r2SCAN gives tetragonal SrPd$_2$As$_2$ (I4/mmm, tetragonal) a volume of 20.0 Å³/atom.
r2SCAN predicts that monoclinic K$_2$NaPuF$_6$ (P2$_1$/c, monoclinic) has a volume of 17.2 Å³/atom.
r2SCAN predicts that Co5Pt (Amm2) has a volume of 11.6 Å³/atom.
r2SCAN gives CeTh2PuS4 (P2/m) a volume of 23.3 Å³/atom.
r2SCAN+rVV10 gives monoclinic RbNaInBr$_3$ (P2$_1$/m, monoclinic) a volume of 37.9 Å³/atom.
r2SCAN predicts that La2Pd2Ag (P4/mbm) has a volume of 24.2 Å³/atom.
r2SCAN gives tetragonal SrMgRuGa$_2$ (P4/mmm, tetragonal) a volume of 22.8 Å³/atom.
r2SCAN+rVV10 predicts that monoclinic KPb$_4$S$_5$ (C2/m, monoclinic) has a volume of 26.1 Å³/atom.
r2SCAN+rVV10 predicts that tetragonal CuAuGa$_2$Te$_4$ (I$\bar{4}$2m, tetragonal) has a volume of 28.2 Å³/atom.
r2SCAN predicts that ZrMoSi (Pnma) has a volume of 16.9 Å³/atom.
r2SCAN+rVV10 predicts that orthorhombic SrYAuTe$_3$ (Pnma, orthorhombic) has a volume of 30.2 Å³/atom.
r2SCAN+rVV10 predicts that triclinic C$_6$H$_8$Cu$_2$I$_2$N$_2$ (P$\bar{1}$, triclinic) has a volume of 12.4 Å³/atom. Experimentally, it has a volume of 13.30 Å³/atom (298 K, diffraction).
r2SCAN predicts that orthorhombic Ca$_2$RhCuIn (Imm2, orthorhombic) has a volume of 22.1 Å³/atom.
r2SCAN+rVV10 gives Ba3ScP3 (Pnma) a volume of 31.5 Å³/atom.
r2SCAN+rVV10 predicts that Mg2SnBi (Cmcm) has a volume of 27.0 Å³/atom.
r2SCAN gives cubic AuSbAs (P2$_1$3, cubic) a volume of 22.8 Å³/atom.
r2SCAN gives monoclinic La(OH)$_2$I (P2$_1$/m, monoclinic) a volume of 15.8 Å³/atom.
r2SCAN predicts that orthorhombic HfTa$_{14}$Nb (Cmmm, orthorhombic) has a volume of 18.2 Å³/atom.
r2SCAN+U gives PbNiIn₂O₆ (R3, rhombohedral) a volume of 12.4 Å³/atom.
r2SCAN gives tetragonal CrFe$_2$Ir$_9$ (P4/mmm, tetragonal) a volume of 13.8 Å³/atom.
r2SCAN predicts that tetragonal Rh$_2$AuZn$_3$ (P4/mmm, tetragonal) has a volume of 14.0 Å³/atom.
r2SCAN+rVV10 predicts that monoclinic Cs$_3$BAs$_2$ (C2/c, monoclinic) has a volume of 38.3 Å³/atom.
r2SCAN+rVV10 gives rhombohedral Rb$_4$HgCl$_6$ (R$\bar{3}$c, rhombohedral) a volume of 31.0 Å³/atom.
r2SCAN gives Sc2Mg2Rh3 (R-3m) a volume of 17.8 Å³/atom.
r2SCAN predicts that Sc2Al3Ge2 (C2/m) has a volume of 17.6 Å³/atom.
r2SCAN predicts that tetragonal YCoBN (P4/nmm, tetragonal) has a volume of 11.2 Å³/atom.
r2SCAN gives rhombohedral SrNiCu$_2$ (R3m, rhombohedral) a volume of 19.1 Å³/atom.
r2SCAN+rVV10 gives rhombohedral In$_3$Te$_2$ (R$\bar{3}$m, rhombohedral) a volume of 30.1 Å³/atom.
r2SCAN gives orthorhombic Sc$_2$Ni (Pnma, orthorhombic) a volume of 18.7 Å³/atom.
r2SCAN gives tetragonal La$_2$CoAgZn (P4/mmm, tetragonal) a volume of 25.0 Å³/atom.
r2SCAN+U gives orthorhombic Bi$_2$NiTeO$_8$ (Cmmm, orthorhombic) a volume of 13.2 Å³/atom.
r2SCAN gives Pd15Cu4In (P4/mmm) a volume of 14.5 Å³/atom.